Computed values

| crystal | symmetry | system | method | remark | result | lab value |
|---|---|---|---|---|---|---|
| ScBiSb2Se6 | - | Mn substituting for Sc in a sheet, 1 in 4 | DFT (PBEsol) | doubtful | calculated widest gap near the Fermi level 0.280 eV | - |
| MgZnO2 | P3m1 | neutral Mg interstitial, under +2% of biaxial strain in the (0001) plane, 36-atom cell | r2SCAN+D3(BJ) | - | calculated widest gap near the Fermi level 1.336 eV; calculated gap between filled and empty levels 1.252 eV | Mg0.5Zn0.5O (alloy): band gap = 4.5 eV (film, metastable solid solution) |
| rock-salt NaCl | - | - | HSE06@PBE | - | calculated widest gap near the Fermi level 6.506 eV; calculated gap between filled and empty levels 6.506 eV | band gap = 8.5 eV (NaCl type) |
| gamma-Ge3N4 | - | neutral germanium vacancy defect (VGe) (4-fold site), 28-atom host supercell | HSE06@PBE | - | calculated widest gap near the Fermi level 1.411 eV; calculated gap between filled and empty levels 1.175 eV | - |
| willemite-II Si3N4 | I-43d | substitutional carbon on the nitrogen site (CN), 1 in every 16 substituted | r2SCANh | doubtful | calculated widest gap near the Fermi level 2.483 eV | undoped Si3N4 (amorphous): band gap = 5.0 eV (298 K) |
| β-quartz BeF2 | - | - | LDA+U | - | calculated widest gap near the Fermi level 7.842 eV; calculated gap between filled and empty levels 7.842 eV | - |
| TiSn3S7Te | R3m | - | hybrid DFT (HSE06) | - | calculated widest gap near the Fermi level 0.529 eV; calculated gap between filled and empty levels 0.529 eV | - |
| Mo2SSe3 | P3m1 | - | r2SCAN+D3(BJ) | - | calculated widest gap near the Fermi level 0.849 eV; calculated gap between filled and empty levels 0.849 eV | - |
| BN | P-6m2 | substitutional carbon on the nitrogen site (CN) (site 1 of 2), doped with 12.5% carbon | DFT-LDA | - | calculated widest gap near the Fermi level 3.157 eV; calculated gap between filled and empty levels 0.000 eV | undoped BN (P-6m2): optical gap = 6.04 eV (deep-UV cryogenic micro-photoluminescence of the exciton) |
| α-PbO2-type SnO2 | Pbcn | - | hybrid DFT (HSE06) | - | calculated widest gap near the Fermi level 2.670 eV; calculated gap between filled and empty levels 2.670 eV | SnO2 (Pbcn): band gap = 3.74 eV (film, optical transmission) |
| K6MnO4 | P63mc | - | HSEsol | - | calculated widest gap near the Fermi level 1.256 eV; calculated gap between filled and empty levels 1.256 eV; largest spin moment on one atom 3.875 μB | - |
| Ba2BiSbO4Cl2 | Amm2 | - | DFT (PBEsol) | - | calculated widest gap near the Fermi level 2.855 eV; calculated gap between filled and empty levels 2.855 eV | - |